First-principles data

- AcNbO4 (space group I41/a): DD-r2SCANH with spin-orbit coupling calculated band gap Eg 7.11 eV
- BaAc2Al2TiO9 (space group P6_3/mmc): DFT-HSE06 calculated band gap Eg 4.28 eV
- BiSiAsO5 (space group Cc): DFT-HSE06 calculated band gap Eg 4.10 eV
- SrZnSi (space group P-6m2): revTPSS calculated band gap Eg 0.00 eV
- Pb2ZrO6 (space group P4_2/mnm): DFT-HSE06 calculated band gap Eg 2.24 eV
- spinel cadmium chromite (space group Fd-3m): DFT-r2SCAN calculated band gap Eg 2.26 eV
- Mg2CdZn2S5 (space group I-4m2): DD-r2SCANH with spin-orbit coupling calculated band gap Eg 4.13 eV
- Ag4PbMg7Ga4Se16 (space group P-4): HSEsol calculated band gap Eg 1.24 eV
- YCu2ScTe2Se2 (space group P21/m): DFT-HSE06 calculated band gap Eg 1.07 eV
- Tl7TcP8O16F16 (space group C2/m): DFT-HSE06 calculated band gap Eg 0.35 eV
- beta-gallium selenide (space group P6_3/mmc): G0W0 with spin-orbit coupling calculated band gap Eg 2.20 eV [measured: band gap = 2.0 eV]
- Li2Al2TiSi3O12 (space group P2_1): DFT-r2SCAN calculated band gap Eg 4.35 eV
- BiCuOS (bismuth copper oxysulfide) (space group P4/nmm): DFT-HSE06 calculated band gap Eg 1.43 eV [measured: band gap = 1.1 eV (tetragonal ZrCuSiAs type, powder, 300 K, UV-Vis diffuse reflectance)]
- NaLi2Al3Sb2Te2Br2 (space group P-4m2): r2SCAN+rVV10 calculated band gap Eg 1.81 eV
- K2CaHgF6 (space group R3): DFT-r2SCAN calculated band gap Eg 3.85 eV
- orthorhombic lanthanum indate (space group Pnma): G0W0 with spin-orbit coupling calculated band gap Eg 4.70 eV